DFT results

At the PBE level, tetragonal VAu4 (I4/m) (+2.4% biaxial strain in the (110) plane, other dimensions held) (remark: doubtful) shows a total energy per atom referenced to zero strain of 16.53 meV per atom.
According to PBEsol, rhombohedral Li4TaBiV2O12 (R3) (+2.4% biaxial strain in the (0001) plane) has a total energy per atom referenced to zero strain of 7.376 meV per atom and an average of the two in-plane principal stresses (tension taken as positive) of 4.664 GPa.
According to optB88-vdW, RuPt (P-6m2) (+1.5% biaxial strain in the (11-20) plane) has a D(E) averaged from about 0.2 eV below to about 0.2 eV above E_F of 1.531 states/eV per atom, an average Fermi velocity of 3.379 10⁵ m/s, a total energy per atom referenced to zero strain of 8.953 meV per atom and an average of the two in-plane principal stresses (tension taken as positive) of 6.188 GPa.
At the PBE level, N-phase NaNbO3 shows a single-crystal elastic constant C44 of 31.56 GPa, a Poisson's ratio (Hill) of 0.318, a polycrystalline longitudinal elastic wave velocity v_l of 5.959 km/s, a speed of sound (shear waves, polycrystal) of 3.079 km/s and an elastic-constant Debye temperature T_D of 443.8 K.
According to RPBE, rhombohedral MgZnSiGeO6 (R3) (+1% uniaxial strain along [0001], other dimensions held) (remark: doubtful) has a m_h* (harmonic average over directions) of 2.250 m_e.
According to SevenNet-0 (machine-learned potential), hexagonal HfWN2 (P-6m2) (+2.4% biaxial strain in the (0001) plane) has an average volume per atom of 10.6 Å^3/atom.
According to MACE-MPA-0 (machine-learned potential), tetragonal Sr2InVO6 (P4/mmm) has an average volume per atom of 13.3 Å^3/atom.
At the GW (G0W0@PBEsol) level, trigonal PbSiC2 (P3m1) (-3% biaxial strain in the (0001) plane) shows a calculated minimum vertical band gap of 0.853 eV.
At the PBEsol level, tetragonal Li2NiH4 (I4/mmm) (on the lattice of Li2PdH4) shows a single-crystal elastic constant C13 of -1.88 GPa, a single-crystal elastic constant C33 of 58.00 GPa, a single-crystal elastic constant C44 of 5.38 GPa and a Poisson's ratio (Hill) of 0.235.
At the PBEsol level, tetragonal LiBiZr2O6 (P4/mmm) shows an effective mass of electrons of 0.44 m_e.
According to revPBE+D3(BJ), rhombohedral Sb2STe2 (R3m) has a heat of formation of -0.19 eV/atom.
According to PET-OMat-S+D3(BJ) (machine-learned potential), orthorhombic ordered Mg0.25Zn0.75O (Pmm2) (-1.6% uniaxial strain along [100]) has an average volume per atom of 12.0 Å^3/atom.
At the WC level, tetragonal Bi2TaNb3Ge4Sb2 (I4mm) shows a heat of formation of -0.21 eV/atom.
According to PBEsol, orthorhombic SnSrTi2O6 (Amm2) (remark: without LO-TO splitting) has a highest phonon wavenumber at q = 0 (without LO–TO splitting) of 722 cm-1.
At the GFN1-xTB (tight binding) level, monoclinic Ga6AlAs6Sb (Cm) shows an average volume per atom of 24.3 Å^3/atom.
According to CHGNet 0.3.0 (machine-learned potential), monoclinic Na2CoFeF6 (C2/m) (remark: without LO-TO splitting) has a highest phonon wavenumber at q = 0 (without LO–TO splitting) of 397 cm-1.
According to PBEsol, Ba2AlTaO6 (P4/mmm) (+2% biaxial strain in the (001) plane, other dimensions held) (remark: doubtful) has a static dielectric constant ε_0 of 117.4.
At the MS2 level, monoclinic Ga2AlBN4 (Pm) (remark: doubtful) shows a m_h* (harmonic average over directions) of 0.842 m_e.
According to WC, rhombohedral Mg2GeSiO6 (R3) (remark: doubtful: it includes the strain energy of another functional's geometry) has a heat of formation of -2.50 eV/atom.
According to r2SCAN, Ni3Au3Sn2 (Pmm2) (remark: doubtful: it includes the strain energy of another functional's geometry) has a heat of formation of 0.04 eV/atom.
At the r2SCAN level, CrTiCN (Pmmm) (+1.5% shear strain between [010] and [001]) shows a magnetic moment per atom of 0.00 Bohr magnetons per atom.
According to revPBE, alpha-AlF3 (R-3c) has a calculated band gap of 7.80 eV. Experimentally, it has a band gap of 11.0 eV (approximate value).
According to PBEsol, orthorhombic ZrTa3Si4 (Pmm2) (at 3 GPa) (remark: doubtful: the cell's symmetry or starting geometry may have kept it from a lower structure) has a unit cell dimension a of 3.392 angstrom, a cell parameter along the b axis of 7.836 angstrom, a length of lattice vector c of 4.770 angstrom, a theoretical density of 9.776 g/cm^3, an avg. NN distance r_NN of 2.626 angstrom and a minimum first-shell distance around Ta of 2.607 angstrom.
At the PET-MAD-S 1.6 (machine-learned potential) level, cubic SrTiO3 (-1% biaxial strain in the (001) plane) shows an average volume per atom of 11.8 Å^3/atom. When unstrained SrTiO3 (Pm-3m) is measured, the volume is 11.91 Å³/atom (diffraction).